First-principles data

We ran r2SCAN+D3(BJ) on C30H36Br2N2O4 in P-1 (at 0.5 GPa) (remark: doubtful: two programs disagree under rVV10) and found that its lattice parameter along the a axis is 4.459 Å and its lattice parameter c is 17.96 Å. Experimentally, C30H36Br2N2O4 (P-1) has a = 4.681, b = 8.334, c = 18.206 Å (153 K, X-ray diffraction, on the paper's own axes).
When Mn2N in Pbcn, no. 60 (ferromagnetic configuration) is calculated with r²SCAN, the electronic density of states near the Fermi level (within about 0.4 eV) is 0.474 states/eV per atom, the DOS spin polarization near EF is -3.93 % and the max. atomic spin moment ms is 2.678 Bohr magnetons. When Mn2N (ξ-Fe2N type, Pbcn) is measured, the ordered moment is 1.4 μB (for Mn, 230 K, neutron diffraction).
We ran r2SCAN+rVV10 on Zr2NbTaSe6Te2 in P3m1, no. 156 and found that its electronic density of states near the Fermi level (within about 0.4 eV) is 0.399 states/eV per atom.
We ran PET-OMat-S (machine-learned potential) on CoReGe in P-62m, no. 189 and found that its stiffness matrix element C44 is 93.07 GPa, its Poisson's ratio νH in the Hill approximation is 0.313, its longitudinal sound speed in the polycrystalline material is 5.202 km/s, its polycrystalline transverse sound velocity is 2.716 km/s and its θD^el is 382.9 K.